When cubic MnO2 (Fm-3m) is calculated with DFT-PBEsol, the calculated energy band gap is 0.00 eV. As measured, MnO2 (β, P42/mnm) has a band gap of 0.26 eV. We ran DFT-PBEsol on trigonal IrCoNiSi6 (P3m1) and found that its mean atomic volume is 13.6 Å³/atom. When monoclinic Sc4InYN6 (Cm) is calculated with TPSS (remark: doubtful: it includes the strain energy of another functional's geometry), the ΔH_f is -1.57 eV per atom. When cubic K2AuMnF6 (Fm-3m) is calculated with DFT-PBE (remark: doubtful: it includes the strain energy of another functional's geometry), the ΔH_f is -2.31 eV per atom. When tetragonal Na3AgO3 (P4_2/mnm) is calculated with DFT-PBEsol, the calculated density is 3.713 g/cc, the avg. NN distance r_NN is 2.108 Å, the lattice constant a is 9.485 Å, the c lattice constant is 4.471 Å and the average Ag-site bond length (4 nearest neighbors) is 2.010 Å. We ran DFT (r2SCAN) on orthorhombic HfWO5 (Pmn2_1) and found that its ΔH_f is -2.87 eV per atom. When trigonal RuIrNiSi6 (P3m1) is calculated with MACE-MPA-0 (machine-learned potential), the minimum optical phonon frequency ω_min at the Γ point (imaginary modes negative) is 48.14 1/cm. We ran GFN1-xTB (tight binding) on HfV4C3 (P63/mmc) (+2% uniaxial strain along [0001]) (remark: doubtful: it relaxed to a cell whose proportions differ from the given one's by over 8%) and found that its mean atomic volume is 10.9 Å³/atom. When monoclinic In2AlAs3 (Pm) (+2.4% [100] uniaxial strain) is calculated with HSE06@PBE, the calculated energy band gap is 0.81 eV. We ran DFT-PBE on rhombohedral FePtNi2 (R-3m) (+1% [0001] uniaxial strain) and found that its magnetic moment is 1.06 Bohr magnetons per atom. We ran B3LYP on hexagonal TiSiO4 (P-6m2) (ε = +1% along [11-20], all other strain components zero) and found that its calculated energy band gap is 5.61 eV. When VWSSe3 (P3m1) (+3% biaxial strain in the (0001) plane) is calculated with PBE+D3(BJ), the electronic DOS in a window of about ±0.2 eV centered on the Fermi energy is 0.205 states/eV per atom, the DOS spin polarization near E_F is -48.73 %, the maximum spin magnetic moment on a single atom is 0.870 μB, the strain energy is 21.70 meV/atom and the average of the two in-plane principal stresses (tension taken as positive) is 6.030 GPa. When monoclinic ZrTi3O8 (P2/m) (+3% biaxial strain in (100), no Poisson relaxation) is calculated with rigid-ion Morse (force field), the strain energy is 31.36 meV/atom and the average of the two in-plane principal stresses (tension taken as positive) is 14.14 GPa. We ran GW (G₀W₀@PBE) on cubic BaF2 (Fm-3m) (at the lattice parameters of SrF2) and found that its calculated direct band gap is 10.43 eV. Experimentally, unstrained BaF2 (fluorite, Fm-3m) has a smallest direct gap of 11.0 eV (single crystal, Γ15-Γ1 interband transition, above exciton peak, reflection spectra). We ran DFT-PBE on Zr4Nb2C3N3 (P-3m1) (+3.6% uniaxial strain along [11-20], other dimensions held) and found that its electronic DOS in a window of about ±0.4 eV centered on the Fermi energy is 0.303 states/eV per atom. When orthorhombic Ag5InSn2 (Pmm2) (4 GPa) is calculated with SCAN, the mean atomic volume is 18.8 Å³/atom. We ran MACE-MPA-0+D3(BJ) (machine-learned potential) on bayerite (H3AlO3) ((100)-plane biaxial strain: -3%) and found that its mean atomic volume is 6.9 Å³/atom. When hexagonal RbVCl3 (P6_3/mmc) ((0001)-plane biaxial strain: +2.25%) is calculated with DFT-PBEsol, the magnetic moment is 0.60 Bohr magnetons per atom. When Ga4PAs2Sb (Pm) (on the lattice of In4PAs2Sb) is calculated with DFT-PBE, the minimum optical phonon frequency ω_min at the Γ point (imaginary modes negative) is 62.87 1/cm. When AlB7N8 (Amm2) is calculated with PBE+D3(BJ), the effective mass of electrons is 0.61 mₑ. When Zn8S5Se3 (P3m1) (-2% biaxial strain in the (0001) plane) is calculated with DFT (r2SCAN), the ε_⊥ (normal to the (0001) plane) is 1.217 %. When rhombohedral Cd2InGa3O8 (R-3m) ((0001)-plane biaxial strain: +2.4%) is calculated with MACE-MPA-0 (machine-learned potential), the strain energy is 10.68 meV/atom and the average of the two in-plane principal stresses (tension taken as positive) is 5.558 GPa. We ran DFT-PBEsol on MnIn2O4 (Fd-3m) and found that its mean atomic volume is 13.1 Å³/atom. We ran DFT-PBE on Ga5PAs2Sb2 (R3m) and found that its ΔH_f is -0.25 eV per atom. When orthorhombic Mg5ZnS6 (Cmmm) is calculated with MACE-MPA-0 (machine-learned potential), the mean atomic volume is 17.6 Å³/atom. When hexagonal YIr5 (P6/mmm) is calculated with DFT-PBEsol, the calculated energy band gap is 0.00 eV. We ran CHGNet 0.3.0 (machine-learned potential) on CuFeOSe (P3m1) (remark: not the ground state) and found that its mean atomic volume is 16.5 Å³/atom. When monoclinic Sn4S2SeTe (C2/m) ((100)-plane biaxial strain: +0.5%) is calculated with PET-OMat-S (machine-learned potential), the strain energy is 0.221 meV/atom and the average of the two in-plane principal stresses (tension taken as positive) is 0.254 GPa. We ran HSE06@PBE on tetragonal InAlP2 (P-4m2) ((001)-plane biaxial strain: -0.8%) and found that its calculated energy band gap is 2.23 eV. When Al0.5In0.5P (alloy, F-43m) is measured, the smallest direct gap is 2.69 eV (film, 5 K). We ran DFT-PBEsol on tetragonal V2Se5 (I4/mmm) and found that its calculated density is 3.540 g/cc, its avg. NN distance r_NN is 2.299 Å, its lattice constant a is 6.380 Å, its c lattice constant is 11.45 Å and its average Se-site bond length (2 nearest neighbors) is 2.320 Å. When a free-standing 2D crystal of Bi5SbS9 (biaxially strained in plane by +1%) is calculated with PET-OMAD-S (machine-learned potential), the strain energy is 1.299 meV/atom and the avg. in-plane σ_2D (tension > 0) is 0.746 N/m. We ran DFT-PBEsol on hexagonal GaP and found that its calculated density is 4.164 g/cc, its avg. NN distance r_NN is 2.351 Å, its lattice constant a is 3.832 Å, its c lattice constant is 6.315 Å and its average Ga-site bond length (4 nearest neighbors) is 2.354 Å. Experimentally, GaP (F-43m) has a density of 4.13 g/cm³ (theoretical density). Experimentally, GaP (P63mc) has a = 3.842, c = 6.335 Å (nanostructure, synchrotron X-ray diffraction).